First-principles data

Compound; Symmetry; Theory; Formation enthalpy [eV atom⁻¹]; measured
F6Li2Sn; #162; r2SCAN; -2.99; -
LuRbTe2; #166; r2SCAN+rVV10; -1.57; -
Cs2F6Si; #225; r2SCAN; -3.43; formation enthalpy -2801 kJ/mol, or -3.226 eV/atom (298 K)
B2Ir2Zn; #139; r2SCAN; -0.35; -
F6GaK3; #225; r2SCAN; -3.04; -
NaZnP; P4/nmm; r2SCAN; -0.53; -
KLiO; P4/nmm; r2SCAN; -1.56; -
γ-AlTi; -; PBEsol; -0.40; formation enthalpy -72.7 kJ/mol
CuS2Y; #160; r2SCAN; -1.52; -